First-principles data

Formula & Symmetry & Case & Method & Remark & Result & experimental value \\
\hline
RbSnInCl₆ & P312, trigonal & - & r2SCAN meta-GGA & - & average high-frequency dielectric constant 2.872; n∞ (orientational average) 1.695 & - \\
GaAl₃As₃Sb & Cm, monoclinic & - & HSE06 hybrid DFT & - & volume 24.4 A^3/atom & - \\
Sr₂AlNbO₆ & I4/m, tetragonal & - & r2SCAN meta-GGA & doubtful & hole eff. mass (directional harmonic avg.) 1.168 m₀; GH 116.7 GPa; E_VRH 289.3 GPa; C11 347.3 GPa; C12 89.98 GPa & - \\
Fe₂Co₄AlGaC₂ & I4/mmm, tetragonal & - & DFT-LDA & - & magnetization M 0.16 μB per atom & - \\
HgZnSSe & R3m, rhombohedral & -0.5% (0001) biaxial strain & Stillinger-Weber (force field) & - & volume 23.7 A^3/atom & - \\
Sc6Bi2SbS3 & C2/m & - & r2SCAN meta-GGA & - & lattice parameter a 6.748 angstrom; lattice constant b 11.69 angstrom; unit cell dimension c 6.982 angstrom; density 5.769 g/cc; average nearest-neighbor distance ⟨dNN⟩ 2.718 angstrom; interaxial angle β in the conventional cell 108.8 ° & - \\
AuCuHgSiS4 & I-4 & - & r2SCAN meta-GGA & without LO-TO splitting & highest optical phonon frequency at Γ 484 cm-1 & - \\
cubic BaFeO₃ & - & +2.4% (111) biaxial strain & HSE06 hybrid DFT & - & volume 12.7 A^3/atom & unstrained BaFeO3 (R3m): volume = 13.08 Å³/atom (293 K, diffraction) \\
Sc₂RuSn & P4/mmm, tetragonal & - & DFT (PBEsol) & - & direction-averaged resistivity scaling figure of merit (ρ0λ) 21.29 10⁻¹⁶ Ω m²; (ρλ)_ab 23.32 10⁻¹⁶ Ω m²; ρλ along the c-axis 18.15 10⁻¹⁶ Ω m²; Poisson's ratio (Voigt–Reuss–Hill average) 0.325; longitudinal wave velocity of the polycrystalline aggregate 4.581 km/s; polycrystalline transverse sound velocity 2.331 km/s & - \\
KBa₂TaO₅ & Immm, orthorhombic & - & DFT (PBEsol) & - & volume 17.2 A^3/atom & - \\
ScIn₂AlN₄ & Cmmm, orthorhombic & -3% axial strain along [001] at fixed cross-section & r2SCAN meta-GGA & - & E_strained − E_unstrained 13.97 meV atom⁻¹; uniaxial stress (tension positive) -13.16 GPa & - \\
Ti₂Pt₂GeSi & R3m, rhombohedral & - & r2SCAN meta-GGA & - & electron effective mass m* 0.57 m₀ & - \\
MgCdSnS₃ & P3m1, trigonal & +1% (112̄0) biaxial strain & r²SCAN-L & - & volume 21.1 A^3/atom & - \\
BaAl2PtAu & I4mm & - & HSE06 hybrid DFT & - & theoretical E_gap 0.00 eV & - \\
Pd₂CuAl & Cmmm, orthorhombic & - & r2SCAN meta-GGA & - & theoretical E_gap 0.00 eV & - \\
Ta₆CN₅ & P6̄m2, hexagonal & - & optB88-vdW & - & E_f -1.18 eV/atom & - \\
half-Heusler LiZnAs & F-43m & at 4.5 GPa & B1WC & - & theoretical min. direct gap 1.905 eV & LiZnAs (F-43m) at ambient pressure: band gap = 1.51 eV \\
Ba3GeS4O & R3m & - & DFT (PBEsol) & - & GH 15.29 GPa; E_VRH 41.00 GPa; ω_max(Γ) of the simulation cell 648.2 cm-1; mixing energy relative to Ba₃GeO₅ and Ba₃GeS₅ in the P4̄3m structure -9.059 meV atom⁻¹; Poisson's ratio (Voigt–Reuss–Hill average) 0.341; longitudinal wave velocity of the polycrystalline aggregate 3.888 km/s & - \\
KTlO & R3̄m, rhombohedral & - & rev-vdW-DF2 & without LO-TO splitting & highest optical phonon frequency at Γ 349 cm-1 & - \\
SrCaPt2Ge6 & Amm2 & on the lattice of BaSrPt2Ge6 & r2SCAN meta-GGA & without LO-TO splitting & highest optical phonon frequency at Γ 230 cm-1 & - \\
SrMoF₆ & I4/m, tetragonal & +2% axial strain along [110] at fixed cross-section & r2SCAN meta-GGA & doubtful: the run may have ended in a false, metastable or unconverged electronic or spin state & density of electronic states g(E) within roughly 0.2 eV on either side of the Fermi level 0.716 states/eV per atom; spin polarization near the Fermi level 100 % & - \\
MnNiP₄ & P2/m, monoclinic & - & SevenNet-l3i5 (machine-learned potential) & - & wavenumber of the lowest-lying optical phonon at the Brillouin zone centre (negative if imaginary) 102.7 cm-1 & - \\
HfMnCoGe & F4̄3m, cubic & - & WC & - & E_f -0.35 eV/atom & - \\
AgMgZn₄ & P6̄, hexagonal & - & RPA@r²SCAN & - & E_f -0.07 eV/atom & - \\
NaCrTiS₄ & Cm, monoclinic & pressure: 2.5 GPa & DFT (PBEsol) & - & magnetization M 0.43 μB per atom & - \\
hcp Ag & P6₃/mmc, hexagonal & +2% (112̄0) biaxial strain & HSEsol & - & density of electronic states g(E) within roughly 0.2 eV on either side of the Fermi level 0.250 states/eV per atom; ⟨vF⟩ 14.57 10⁵ m/s; E_strained − E_unstrained 4.427 meV atom⁻¹; average in-plane stress (σxx + σyy)/2 (tensile > 0) 2.178 GPa & - \\
Ba2GeTe2F2 & P-4m2 & - & PBEsol+SOC & - & volume 28.3 A^3/atom & - \\
TaPt3 & Pm-3m & - & rev-vdW-DF2 & - & volume 15.8 A^3/atom & TaPt3 (Pmmn): volume = 15.39 Å³/atom (diffraction) \\
Sr2Ga3Al & Cm & - & N12 & - & volume 22.7 A^3/atom & - \\
Sn₂Ge₃Se₆ & C2, monoclinic & - & MACE-MPA-0 (machine-learned potential) & - & E_f -0.30 eV/atom & - \\
Ga₄NP₂As & Cm, monoclinic & - & DFT-LDA & doubtful: it includes the strain energy of another functional's geometry & E_f -0.31 eV/atom & - \\
CrNi₅ & P6̄2m, hexagonal & - & r2SCAN meta-GGA & - & density of electronic states g(E) within roughly 0.2 eV on either side of the Fermi level 1.088 states/eV per atom; spin polarization near the Fermi level -33.63 %; maximum atom-resolved spin moment 2.454 μ_B & - \\